Simulation summary

Task: estimate the r²SCAN result for Al2MnWO8 (Cmmm, No. 65) (remark: doubtful).
Answer: harmonic mean of the directional hole effective masses 2.208 m_e

Q: What does r²SCAN give for the neutral point defect Vac_Mg in Ba3Mg2Al7 (C2/m, No. 12) (36-atom supercell, elemental reference states) (remark: doubtful)?
A: The E_f is 1.00 eV.

Task: estimate the MACE-MPA-0 (machine-learned potential) result for MgCu2SiS2Se2 (Fmm2, No. 42).
Answer: formation enthalpy -0.62 eV atom⁻¹

Task: estimate the r2SCAN+rVV10 result for the neutral point defect Te_Fe in half-Heusler TiFeTe (48-atom supercell, elemental reference states).
Answer: E_f 6.91 eV

Task: estimate the r²SCAN result for the point defect Ga_As in Ca3AsP2 (P-62m, No. 189) (substituted fraction x = 1/6).
Answer: net magnetic moment of the simulation cell (spin only) 2 Bohr magnetons and maximum local spin moment 0.307 Bohr magnetons

Q: What does PET-OMat-S (machine-learned potential) give for KFeO3 (R-3m, No. 166)?
A: The shear modulus (VRH average) is 24.40 GPa, the VRH Young's modulus is 61.62 GPa, the elastic tensor component C11 is 99.83 GPa, the elastic tensor component C12 is 27.97 GPa, the elastic tensor component C13 is 22.37 GPa and the elastic tensor component C33 is 58.82 GPa.

Task: estimate the r²SCAN result for V2Mn3Al(101) (P4/mmm, No. 123) (8.2-Å-thick slab) (remark: doubtful).
Answer: net magnetization 0.82 μB/atom

Q: What does HSE06 give for the (100) surface of Ba2CrO3F (P4/nmm) (3.9 Å film)?
A: The net magnetization is 0.43 μB/atom.

Q: What does r2SCAN+rVV10 give for the neutral point defect Vac_As in AgNi2AsO6 (R3, No. 146) (simulation box of 40 atoms)?
A: The net magnetic moment of the simulation cell (spin only) is 9 Bohr magnetons and the maximum local spin moment is 1.605 Bohr magnetons.

Task: estimate the r2SCAN+D3(BJ) result for the neutral point defect Ti_Pt in TiPt2S2Se4 (P-3m1, No. 164) (36-atom supercell, elemental reference states).
Answer: E_f -1.89 eV

Q: What does PBEsol give for NbIr(001) (P21/m, No. 11) (19.5-Å-thick slab)?
A: The D(E) averaged from about 0.2 eV below to about 0.2 eV above E_F is 0.750 states/eV per atom.

Task: estimate the HSE06 result for CdTiO3 (Pmc21, No. 26).
Answer: calculated largest energy gap near the Fermi level 3.961 eV and calculated HOMO-LUMO gap 3.961 eV
As measured, CdTiO3 (Pnma) has a band gap of 2.8 eV (powder, diffuse reflectance).